Simulation summary

We ran DFT (r2SCAN) on the (010) surface plane of hafnium dioxide (HfO2) (Pbcn, #60) (11.4 Å film) and found that its γ_surf is 1.50 J/m^2.

When Ba substituting for La in Ca3LaPd4 (P4/mmm) (1 in 4) is calculated with PET-MAD-S 1.6 (machine-learned potential), the substitution energy is 0.71 eV.

When a neutral Hf-on-Pd antisite in HfFe4Pd (F-43m) (24-atom cell) is calculated with DFT (r2SCAN), the DOS within ~0.4 eV of EF is 0.673 states/eV per atom, the degree of spin polarisation around EF is -48.05 %, the net spin magnetic moment per cell is 35.31 μB and the maximum local spin moment is 2.579 μB.

We ran DFT (r2SCAN) on the (10-10) surface of CePtIn (P-62m) (6.5 Å film) and found that its DOS within ~0.2 eV of EF is 2.803 states/eV per atom.

We ran HISS on a neutral S-on-Se antisite (site 3 of 3) in Pt5S4Se3Te3 (P1) (30-atom cell) and found that its DOS within ~0.4 eV of EF is 0.127 states/eV per atom.

When chalcopyrite silver aluminum disulfide is calculated with M06-SX, the computed largest spacing between adjacent energy levels near the Fermi level is 3.360 eV and the computed E_LUMO − E_HOMO is 3.360 eV. Measurements on it find a band gap of 3.13 eV (single crystal, room-temperature gap).

We ran DFT (PBEsol) on RhKF6(11-20) (R-3, #148) (11.2 Å film) and found that its net spin moment is 0.25 μ_B/atom.

We ran DFT-LDA on a neutral Cu vacancy in PtCuAl6 (P4/mmm) (32-atom cell) and found that its DOS within ~0.4 eV of EF is 0.372 states/eV per atom.

When nitrogen replacing sulfur (N_S) (site 2 of 4) in TiHfS2Se2 (P3m1, #156) (1 in 12) is calculated with r²SCAN+D3(BJ), the computed E_LUMO − E_HOMO is 0.000 eV.

We ran N12 on Sn2PdMg2(001) (I41/amd, #141) (14.7 Å film) and found that its γ_surf is 0.82 J/m^2.

We ran DFT (r2SCAN) on a neutral Cu vacancy (11-fold site) in Cu2Te (Cmcm) (36-atom cell, Te-rich) (remark: doubtful: it includes the strain energy of another functional's geometry) and found that its E_form is 0.33 eV.

When hafnium replacing zirconium (Hf_Zr) (7-fold site) in Zr5Sb4 (P63/mcm, #193) (5% Hf) is calculated with DFT (r2SCAN), the DOS within ~0.4 eV of EF is 0.556 states/eV per atom.

When a neutral Ta vacancy (site 3 of 3) in Ta7Nb9 (Pm-3m) (32-atom cell, Nb-rich) is calculated with optB86b-vdW (remark: doubtful: it includes the strain energy of another functional's geometry), the E_form is 2.63 eV.

When La2SrS2F4 (I4/mmm, #139) is calculated with SevenNet-l3i5 (machine-learned potential), the bulk modulus B is 86 GPa.

We ran SCAN+rVV10 on a neutral antimony monovacancy (V_Sb) (site 1 of 2) in Al5GaAs4Sb2 (P3m1, #156) (48-atom cell, from the pure elements) (remark: doubtful: it includes the strain energy of another functional's geometry) and found that its E_form is 3.12 eV.

When Sn6SSe5(010) (C2/m, #12) (18.9 Å film) is calculated with DFT-LDA, the work function φ is 4.45 eV.

We ran DFT (PBEsol) on Pt3V(311) (Pm-3m, #221) (3.5 Å film) and found that its DOS within ~0.2 eV of EF is 1.185 states/eV per atom, its degree of spin polarisation around EF is 35.63 % and its maximum local spin moment is 1.343 μB.

We ran hybrid DFT (HSE06) on germanium replacing gallium (Ge_Ga) in GaAuTi4C2 (P-6m2, #187) (1 in 4) and found that its DOS within ~0.4 eV of EF is 0.419 states/eV per atom.

We ran AM05 on V substituting for Pt in B20 PtAl (P213) (1 in 16) (remark: doubtful: it includes the strain energy of another functional's geometry) and found that its substitution energy is 2.51 eV.

We ran hybrid DFT (HSE06) on Al5Ni4Nb(101) (P4/mmm, #123) (8.4 Å film) and found that its DOS within ~0.2 eV of EF is 0.369 states/eV per atom.

We ran DFT (r2SCAN) on ZnCo2Y (R3m, #160) and found that its computed band gap Eg is 0.00 eV.

We ran hybrid DFT (HSE06) on Sr2N2Cl(010) (C2/c, #15) (6.1 Å film) and found that its DOS within ~0.2 eV of EF is 0.278 states/eV per atom.

When Au substituting for Ag (10-fold site) in Ag3Te2 (P2) (1 in 18) is calculated with DFT (PBEsol), the DOS within ~0.4 eV of EF is 0.445 states/eV per atom.

When TlK2Br3(001) (Immm, #71) (20.9 Å film) is calculated with HSE12, the ionisation energy is 5.77 eV.